{"compound": "Ti2NbO4", "space_group": "I4/mmm, #139", "method": "PBEsol", "crystal density [g/cm3]": 5.92, "DOS at the Fermi level [per eV per atom]": 0.48}
{"compound": "RbNaTe", "space_group": "Pnma", "method": "Pollmann-Büttner model on r²SCAN+rVV10, with the ions' screening", "direct-exciton E_B with ionic screening included [eV]": 0.0897, "radius of the direct exciton with lattice screening [Å]": 12.8}
{"compound": "elpasolite Cs2NaLaCl6", "space_group": "Fm-3m", "method": "r²SCAN+rVV10", "mean atomic volume [Å3/atom]": 32.2}
{"compound": "GaAlTeO6", "space_group": "P4_2nm, #102", "system": "temperature: 300", "method": "PET-OMAD, anharmonic (SCPH), static frequency at 300 K, on a structure that the potential relaxed and DFT didn't", "static ω(Γ) of the lowest optical branch at T = 300 K (SCPH, MLIP) [1/cm]": 120}
{"compound": "Na5MgSnSb", "space_group": "P-6m2, #187", "method": "r²SCAN+rVV10 with independent particles and r²SCAN+rVV10's gap", "ε_∞ (IPA)": 11.83, "variation of the optical absorption onset with polarisation [eV]": 0.63}
{"compound": "LiP5", "space_group": "Cmc2_1, #36", "method": "r2SCAN", "mean atomic volume [Å3/atom]": 21.6, "lab value": "LiP5 (Pna21): volume 18.74 Å³/atom (diffraction)"}
{"compound": "Ba3GeN3H", "space_group": "P-6m2", "method": "HSE06", "calculated minimum direct band gap [eV]": 1.37, "crystal density [g/cm3]": 5.71, "decomposition energy ΔE_d (compound minus competing phases) [meV/atom]": 295}
{"compound": "K2NaAlH6", "space_group": "Fm-3m, #225", "method": "time-dependent LDA", "energy of the dominant peak in the electron energy-loss spectrum from time-dependent DFT [eV]": 12.8}
{"compound": "Ca3Mg2P8", "space_group": "C2/m, #12", "method": "r²SCAN+rVV10", "mean atomic volume [Å3/atom]": 20.3}
{"compound": "ZnGeTe2", "space_group": "P3m1", "method": "r2SCAN", "E_f [eV atom⁻¹]": -0.25}
{"compound": "SrHgBi", "space_group": "P6_3mc, #186", "method": "HSE06", "E_f [eV atom⁻¹]": -0.60}
{"compound": "LuAgS2", "space_group": "Pnma", "method": "r2SCAN", "net magnetization [μ_B/atom]": 0.00}